| Compound | Symmetry | measured | Theory | Result |
|---|---|---|---|---|
| Rb2LiAlF6 | R-3m | - | PBE | formation energy -3.17 eV/atom |
| rhombohedral Al4C3 | - | volume 11.42 Å³/atom (diffraction) | r2SCAN | cell volume per atom 11.5 A^3/atom |